DFT results

| crystal | symmetry | case | method | remark | result | measured |
|---|---|---|---|---|---|---|
| ordered CdSe₀.₅Te₀.₅ | P3m1, No. 156 | (0001) in-plane biaxial strain of +3%, no out-of-plane cell relaxation | bond-order (force field) | - | softest optical mode frequency at q = 0 (negative if unstable) 56.40 cm⁻¹ | - |
| MnSe | R3̄m, No. 166 | - | GGA-PBE | - | average volume per atom 19.7 Å³ per atom | MnSe (P63mc): volume = 24.70 Å³/atom (diffraction) |
| HfTiSi2 | Cmmm | - | LDA | - | average volume per atom 15.3 Å³ per atom | - |
| Hf3SnS8 | P-3m1 | +3% biaxial strain in the (0001) plane, other dimensions held | PBE+D3(BJ) | doubtful | strain energy 19.16 meV atom⁻¹ | - |